DFT results

WC predicts that potassium lanthanum titanium oxide (KLaTi2O6) in Amm2 has a formation enthalpy of -3.3 eV/atom.
GFN1-xTB (tight binding) predicts that ordered Hf0.25Ti0.75O2 in Pmmm (-0.8% [010] uniaxial strain) has a calculated smallest valence-to-conduction band gap at the same k-point of 1.291 eV.
GGA-PBEsol predicts that NaOH in Pbcm ((010) in-plane biaxial strain of +1.5%, no out-of-plane cell relaxation) has a mean distance to the closest neighbouring atom of 1.447 Å, a shortest bond length from H to its first coordination sphere of 0.988 Å and a longest center-to-vertex distance in the H coordination polyhedron of 0.988 Å.
GGA-PBEsol predicts that hafnium zirconium nitride (HfZr5N6) in C2/m has a cell parameter a of 16.70 Å, a b lattice parameter of 3.211 Å, a c-axis length of 5.565 Å, a crystal density of 8.479 g cm⁻³, a mean distance to the closest neighbouring atom of 2.257 Å and a β angle of the conventional unit cell of 109.4 °.
WC gives a sheet of Sn2CO2 (+6% biaxial strain in its plane) a calculated smallest valence-to-conduction band gap at the same k-point of 0.636 eV.
GGA-PBE predicts that gallium vanadium carbide (GaVC2) in P3m1 (-0.75% [0001] uniaxial strain) has a cell parameter a of 3.309 Å, a c-axis length of 15.41 Å, a crystal density of 4.932 g cm⁻³, a mean distance to the closest neighbouring atom of 1.917 Å, a shortest bond length from C to its first coordination sphere of 1.829 Å and a longest center-to-vertex distance in the C coordination polyhedron of 2.131 Å.
DFT-LDA predicts that bcc Fe in Im-3m (+2% biaxial strain in the (001) plane) has an electronic density of states near the Fermi level (within about 0.2 eV) of 1.056 states/eV per atom, a mean magnitude of the group velocity on the Fermi surface of 4.089 10⁵ m/s, a spin polarization near E_F of 32.25 %, a max. atomic spin moment m_s of 1.951 μB, a ΔE vs. the undeformed cell of 8.494 meV atom⁻¹ and an avg. in-plane stress (+ = tension) of 6.647 GPa. In the lab, unstrained Fe (Im-3m) shows an ordered moment of 2.18 μB (for Fe, net of 3d and 4s parts, neutron diffraction).
PET-OMat-S (machine-learned potential) predicts that cerium silver copper germanide (CeAgCuGe2) in I-4m2 (+1% isotropic strain within the (001) plane) has a ΔE vs. the undeformed cell of 1.458 meV atom⁻¹ and an avg. in-plane stress (+ = tension) of 1.244 GPa.
PET-OMat-S (machine-learned potential) predicts that NiMn intermetallic in R-3m has a mean atomic volume of 11 Å³/atom. In experiments on NiMn (P4/mmm), the volume is 11.89 Å³/atom (diffraction).
PBE+U predicts that barium niobium vanadium oxide (BaNb2V2O11) in R-3m has a formation enthalpy of -2.9 eV/atom.
CHGNet 0.3.0+D3(BJ) (machine-learned potential) gives ordered Sc0.5Al0.5N in R3m (P = 1.5 GPa) a mean atomic volume of 12 Å³/atom.
SevenNet-l3i5+D3(BJ) (machine-learned potential) predicts that CuAu-ordered In0.5Ga0.5P has a lowest zone-centre optic mode frequency (negative when imaginary) of 86.93 1/cm.